Simulation summary

AgGa5Te8 (P-42m) by DFT (PBEsol) → B0 33 GPa
NbZn2 (I4/mmm) by HSE06 hybrid DFT → mean atomic volume 15.4 Å^3/atom; vs experiment: NbZn2 (P63/mmc): volume = 15.02 Å³/atom (diffraction)
Hf2BSe (R3m) by MACE-MPA-0 (machine-learned potential) → single-crystal elastic constant C44 102.7 GPa, isotropic Poisson ratio (VRH) 0.254, vL (polycrystal) 5.226 km s⁻¹, transverse sound velocity vt of the polycrystalline aggregate 3.000 km s⁻¹, elastic Debye temperature θD 386.0 K
K2BaMo2O8 (R-3m) by WC → mean atomic volume 16.7 Å^3/atom